DFT results

Calculations on N3 Ta1 Zr2 (space group I4/mmm) (+1.5% uniaxial strain along [100]) with DFT-PBEsol (remark: doubtful) yield a strain energy per atom of 1.962 meV atom⁻¹.

With DFT-PBE, we obtain for Al1 In1 N3 Sc1 (space group I4mm) (+1.5% biaxial strain in the (001) plane, other dimensions held) a calculated E$_g$ (direct) of 0.990 eV.

With DFT-PBE, we obtain for ordered GaAs$_{0.25}$Sb$_{0.75}$ (space group Amm2) a cell volume per atom of 28.4 A^3/atom.

With DFT-HSE06, we obtain for K2 Nb1 O6 Ta1 (space group R3m) (-2.25% biaxial strain in the (0001) plane) a calculated bandgap of 3.50 eV. Measurements on unstrained KTa0.5Nb0.5O3 (alloy) find a band gap of 3.6 eV.

With GFN1-xTB (tight binding), we obtain for GeSi2 (space group P3m1) a cell volume per atom of 22.7 A^3/atom.

With DFT-r2SCAN, we obtain for ordered Mg$_{0.5}$Zn$_{0.5}$ (space group Pm-3m) an electronic density of states near the Fermi level (within about 0.2 eV) of 0.295 states/eV per atom and a Fermi-surface average of v$_F$ of 13.23 10⁵ m/s.

Calculations on YNi2Si2 (space group I4/mmm) (-0.8% uniaxial strain along [100]) with DFT-PBEsol yield a c-axis lattice parameter of 9.491 Å, a ρ of 5.997 g/cm^3, an average nearest-neighbor distance of 2.423 Å, a d$_{min}$(Y–first shell) of 3.018 Å, a longest center-to-vertex distance in the Y coordination polyhedron of 3.086 Å and an average lateral strain of 0.216 %. In the lab, unstrained YNi2Si2 (I4/mmm) shows a = 3.963, c = 9.544 Å (powder X-ray diffraction).

Calculations on Al1 Ga1 O3 (space group R3c) with DFT-PBE yield a cell volume per atom of 9.4 A^3/atom.